Li2Sr2PAs [P-6m2] by GGA-PBEsol -> static εr 24.4
NaAcPb2S4 [I4/mmm] by GGA-PBEsol (remark: doubtful) -> static εr 83.1
MgAg2SiTe4 [I-4] by r2SCAN meta-GGA -> static εr 9.9
Na2Li2BaP2 [R-3m] by SG4 (remark: doubtful) -> static εr 18.1
LaScS3 [Cmcm], on the lattice of LaYS3 by GGA-PBEsol (remark: doubtful) -> static εr 29.7
lutetium orthotantalate [Cmc21] by r2SCAN meta-GGA -> static εr 25.7 [measured: LuTaO4 (M'-type fergusonite, P2/a, P2/c): static permittivity = 16.2 (ceramic, 300 K, infrared reflectivity fit)]
chalcopyrite CuBSe2, +3% uniaxial strain along [110] by r2SCAN meta-GGA -> static εr 10.0
CaHOF [R3m], +0.8% biaxial strain in the (0001) plane by r2SCAN+D4 -> static εr 5.2
Mg6TiO8 [Fm-3m] by GGA-PBEsol -> static εr 12.4
Sr2ZrTiO6 [C2/m] by GGA-PBEsol -> static εr 80.1
FrLaO2 [P63/mmc], on the lattice of FrYO2 by r2SCAN meta-GGA -> static εr 15.6
Be2PN3 [Cmc21], at 2.5 GPa by GGA-PBEsol -> static εr 8.8
AgAlSnTe4 [I-4] by r2SCAN meta-GGA (remark: doubtful) -> static εr 11.6
GaAl3BP5 [R3m], -1% biaxial strain in the (0001) plane by GGA-PBEsol (remark: doubtful) -> static εr 11.2
cadmium monosulfide [P42/mnm], -3.6% uniaxial strain along [110], other dimensions held by r2SCAN meta-GGA -> static εr 8.3 [measured: unstrained CdS (P63mc): static permittivity = 9.53 (300 K, for longitudinal acoustic mode)]
rhombohedral tetraaluminium tricarbide [R-3m], +2.25% shear strain between [1-100] and [0001] by r2SCAN meta-GGA -> static εr 16.0
CsBe4P3 [P4/mmm], at 4 GPa by GGA-PBEsol (remark: doubtful) -> static εr 14.2
akimotoite (magnesium metasilicate) [R-3], +0.75% uniaxial strain along [1-100] by r2SCAN meta-GGA -> static εr 9.3 [measured: unstrained MgSiO3 (phase not stated): static permittivity = 6 (ceramic, at 1 MHz)]
K2Li2SeTe [P4mm], +2.4% uniaxial strain along [110] by GGA-PBEsol -> static εr 9.0
Ag3AlGa2O6 [C2/m], +2% uniaxial strain along [001], other dimensions held by r2SCAN meta-GGA -> static εr 10.7
HgAsAlSeTe3 [P1] by GGA-PBEsol (remark: doubtful) -> static εr 22.7
RbNaPtF6 [P312] by GGA-PBEsol -> static εr 4.8
HfTi2SiC4 [P3m1], -0.8% biaxial strain in the (0001) plane by r2SCAN meta-GGA (remark: doubtful) -> static εr 22.3
BaMgSnSe4 [P4/nbm] by GGA-PBEsol -> static εr 9.1